Computed values

Compound & Space group & System & Method & Remark & Result & observed \\
\hline
CaSi$_2$Zn & No. 166 & - & PET-OMAD-S (machine-learned potential) & without LO-TO splitting & highest Γ-point phonon frequency 275 cm⁻¹ & - \\
BeAu2SnS4 & I-4 & - & optB88-vdW & - & ΔH$_f$ -0.4 eV/atom & - \\
AlS$_6$ScZn$_3$ & No. 160 & - & r2SCAN+D3(BJ)-ATM & - & hole conductivity effective mass (directional harmonic mean) 0.763 m_e & - \\
AgRbTe & No. 194 & - & GGA-PBEsol & without LO-TO splitting & highest Γ-point phonon frequency 146 cm⁻¹ & - \\
In$_4$N$_3$P & No. 215 & - & r²SCAN & - & mean atomic volume 18 Å³ per atom & - \\
MnSiO3 & R-3 & +1.6% biaxial strain in the (0001) plane & GGA-PBEsol & - & mean atomic volume 10 Å³ per atom & unstrained MnSiO3 (P-1): volume 11.60 Å³/atom (diffraction) \\
B3N2As & C222 & - & PET-MAD-S 1.6 (machine-learned potential) & - & VRH shear modulus G 202.3 GPa; Young's modulus E in the Hill approximation 477.6 GPa; Poisson's ratio ν$_H$ in the Hill approximation 0.180; empirically estimated Vickers hardness 30.54 GPa; longitudinal sound speed in the polycrystalline material 10.74 km s⁻¹; polycrystalline shear wave velocity 6.704 km s⁻¹ & - \\
B2 AlCo & No. 221 & - & DFT-LDA & - & DOS within ~0.4 eV of E$_F$ 0.483 states/eV per atom & - \\
H-phase AlNTi$_2$ & - & biaxially strained by -1% in the (0001) plane & GGA-PBEsol & - & computed band-gap energy 0.0 eV & unstrained AlNTi2 (MAX phase, P63/mmc): band gap 0 eV (a metal, no gap) \\
SrCu2Te2 & I4/mmm & +2.4% uniaxial strain along [100] & HSE12s+SOC & - & lowest optical-branch frequency at the BZ center (negative for an imaginary mode) 45.69 cm⁻¹ & - \\
Hf$_4$InN$_2$Zn & No. 187 & - & SevenNet-0 (machine-learned potential) & - & ΔH$_f$ -1.0 eV/atom & - \\
Sc2SbBi & P63/mmc & at 1.5 GPa & GGA-PBEsol & - & DOS within ~0.2 eV of E$_F$ 0.240 states/eV per atom & - \\
2H-NbS$_2$ & No. 194 & - & PBEsol+DMFT & - & largest lasting magnetic moment of any d shell in the paramagnetic regime 0.248 μ_B; instantaneous d-shell moment (maximum over sites) 1.691 μ_B; quasi-particle mass in units of the bare band mass 1.177 & - \\
B$_3$GaInSb$_5$ & No. 8 & - & MACE-MPA-0 (machine-learned potential) & - & Debye temperature from elastic wave velocities 245.6 K & - \\
rock-salt PbS & - & biaxially strained by -1% in the (111) plane & WC & - & mean atomic volume 26 Å³ per atom & unstrained PbS (Fm-3m): volume 26.15 Å³/atom (diffraction) \\
MgS$_2$Zn & No. 122 & +2% strain applied along the [110] axis & HSE & - & lattice parameter a 5.611 Å; cell parameter along the c axis 10.90 Å; mass per unit volume 2.977 g/cm^3; average nearest-neighbor distance 2.381 Å; min. S–1NN distance 2.359 Å; maximum first-shell S–neighbour separation r$_{max}$ 2.457 Å & - \\
BiCaI$_6$K & No. 149 & - & r²SCAN & - & CBM effective mass 1.06 m_e & - \\
Be2SnSiAs4 & I-4 & +1.6% biaxial strain in the (110) plane & GGA-PBEsol & without LO-TO splitting & highest Γ-point phonon frequency 539 cm⁻¹ & - \\
BeO & P42/mnm & +4.5% uniaxial strain along [100], other dimensions held & r²SCAN & - & low-frequency dielectric constant 7 & unstrained BeO (P63mc): static permittivity 7.16 (a mean over directions, by the two-terminal method) \\
Hf$_2$Mo & No. 164 & - & DFT-LDA & doubtful: it includes the strain energy of another functional's geometry & ΔH$_f$ 0.0 eV/atom & - \\
HfMgZn$_4$ & No. 191 & - & GGA-PBEsol & - & ρλ figure of merit for basal-plane transport 13.62 10⁻¹⁶ Ω m²; (ρλ)_c 12.51 10⁻¹⁶ Ω m²; Poisson's ratio ν$_H$ in the Hill approximation 0.240; longitudinal sound speed in the polycrystalline material 4.393 km s⁻¹; polycrystalline shear wave velocity 2.570 km s⁻¹; Debye temperature from elastic wave velocities 334.9 K & - \\
MoNZr & No. 129 & at 16 GPa & HSE & without LO-TO splitting & highest Γ-point phonon frequency 622 cm⁻¹ & - \\
zircon DyO$_4$V & - & - & HISS & - & computed band-gap energy 4.8 eV & band gap 3.65 eV (powder, diffuse reflectance) \\
PtSnZn & No. 216 & - & DFT-LDA & - & lowest optical-branch frequency at the BZ center (negative for an imaginary mode) 143.5 cm⁻¹ & - \\